Task: estimate the perturbation theory (r²SCAN) result for Lu6WO12 in R-3 (temperature: 900, bands: hse06, carriers: electrons, doping: 19).
Answer: electronic relative permittivity ε_el provided to AMSET 4.4

Task: estimate the Meep, on r²SCAN result for Fe₈Al₂Si in C2/m, monoclinic.
Answer: wire-grid polarizer extinction ratio at 193 nm 26.3 dB and wire-grid transmission for the passed polarisation at 193 nm 28 %

Task: estimate the r²SCANh result for Ba₂PrSbO₆ in R3̄, rhombohedral (remark: without LO-TO splitting).
Answer: highest phonon wavenumber at q = 0 (without LO–TO splitting) 753 1/cm

Task: estimate the r2SCAN result for Th₃In₂C(111) in Cmmm, orthorhombic.
Answer: surface formation energy 1.01 J/m2

Task: estimate the r²SCAN+rVV10 result for the (10-14) surface of Hf2AuAl3 in R-3m.
Answer: surface formation energy 2.14 J/m2

Q: What does r²SCAN+rVV10 with independent particles and HSE06's gap, at 589 nm give for chalcopyrite CuBS₂?
A: The birefringence at 589 nm (if below the direct band gap) is 0.039 and the index of refraction at λ = 589 nm (if hν is below the direct bandgap) is 2.83.

Task: estimate the r²SCAN+rVV10 result for CdAlBiTe in R3m, rhombohedral.
Answer: ΔH_f -0.25 eV per atom

Q: What does r2SCAN give for BaLaF5 in P21/c?
A: The ΔH_f is -4.36 eV per atom.

Q: What does linear response in r²SCAN give for La₂Al₇ in P3̄m1, trigonal?
A: The dimensionless e-ph coupling constant is 0.39.

Task: estimate the r2SCAN result for D022 VPt₃.
Answer: ΔH_f -0.52 eV per atom
In the lab, it shows a formation enthalpy of -110 kJ/mol, or -0.284 eV/atom (direct synthesis calorimetry at 1473 K).

Task: estimate the r2SCAN result for LaPtIn₄ in Cmcm, orthorhombic.
Answer: rigidity modulus 33 GPa and modulus of elasticity 86 GPa

Q: What does r2SCAN give for NaCdSn in Imm2?
A: The density ρ is 5.41 g/cc, the energy relative to competing phases is -9 meV atom⁻¹, the cohesive energy is 2.01 eV per atom and the electronic density of states at the Fermi level N(E_F) is 0.23 per eV per atom.

Q: What does an optimally tuned hybrid with spin-orbit coupling give for Na₂Lu₂B₂TeO₁₀ in P2₁/c, monoclinic?
A: The theoretical E_g is 6.22 eV.

Q: What does r2SCAN give for Ti₃CN₂(010) in Immm, orthorhombic?
A: The workfunction is 3.11 eV.

Q: What does HSE06+D3 give for CdIn4As4Se in R3m?
A: The theoretical min. direct gap is 0.58 eV, the theoretical band gap with SOC is 0.45 eV, the density ρ is 5.75 g/cc and the energy relative to competing phases is 10 meV atom⁻¹.

Q: What does r²SCAN+rVV10 give for BaMg₅Pd₂ in Immm, orthorhombic?
A: The bulk modulus B_0 is 43 GPa.

Q: What does r2SCAN give for Mg2B in Fm-3m?
A: The ΔH_f is 0.33 eV per atom.

Task: estimate the r²SCAN, from the Fermi surface result for Ba3Nb2S7 in I4/mmm.
Answer: mean free-carrier plasma frequency ω_pl 2.95 eV

Task: estimate the r²SCAN+rVV10 result for Ta3W2Mo4 in I4/mmm.
Answer: density ρ 14.72 g/cc, energy relative to competing phases 7 meV atom⁻¹, cohesive energy 7.48 eV per atom and electronic density of states at the Fermi level N(E_F) 0.38 per eV per atom

Q: What does r2SCAN give for SrAg₂GeS₄ in I4̄2m, tetragonal?
A: The ΔH_f is -0.88 eV per atom.

Task: estimate the r2SCAN result for CuCd₂BS₄ in I4̄, tetragonal.
Answer: magnetic moment per atom 0.00 Bohr magnetons per atom

Q: What does r2SCAN give for NbIr in Pmma?
A: The density ρ is 14.92 g/cc, the energy relative to competing phases is 8 meV atom⁻¹, the cohesive energy is 7.36 eV per atom and the electronic density of states at the Fermi level N(E_F) is 0.77 per eV per atom.
Experimentally, NbIr (L1_0, P4/mmm) has a density of 15.2 g/cm³.

Task: estimate the HSE06 result for PbLa₂Te₄ in I4̄2d, tetragonal.
Answer: theoretical E_g 1.79 eV

Q: What does r²SCAN, from the Fermi surface give for stannite Cu₂ZnGeTe₄?
A: The mean free-carrier plasma frequency ω_pl is 0.53 eV.

Q: What does r²SCAN+rVV10 give for TeSe₃O in P1, triclinic?
A: The density ρ is 4.94 g/cc, the energy relative to competing phases is 111 meV atom⁻¹ and the cohesive energy is 2.92 eV per atom.

Task: estimate the r²SCAN+rVV10 result for MgIn₂GeN₄ in I4̄2m, tetragonal.
Answer: V/N 13.5 Å³ per atom

Q: What does r²SCAN+rVV10 give for TlAgO2 in R-3m?
A: The magnetic moment per atom is 0.00 Bohr magnetons per atom.

Task: estimate the r2SCAN result for Mg₂TiO₄ in C2/m, monoclinic.
Answer: ΔH_f -3.04 eV per atom
In experiments on Mg2TiO4 (alloy, Fd-3m), the formation enthalpy is -2163 kJ/mol, or -3.203 eV/atom (298 K, quoted from thermochemical tables).

Q: What does r2SCAN give for Ti₂AlGe₃(110) in Amm2, orthorhombic?
A: The surface formation energy is 1.41 J/m2.

Q: What does r²SCAN+U with the gap of HSE06, with independent particles give for calcite-type FeBO3 in R-3c?
A: The film extinction coefficient at 248 nm is 1.07 and the n_film(248 nm) is 2.27.

Task: estimate the HSE06 result for ZnInAsTe in Pmm2, orthorhombic.
Answer: ΔH_f -0.44 eV per atom

Task: estimate the r2SCAN result for HfSi in Cmcm, orthorhombic.
Answer: magnetic moment per atom 0.00 Bohr magnetons per atom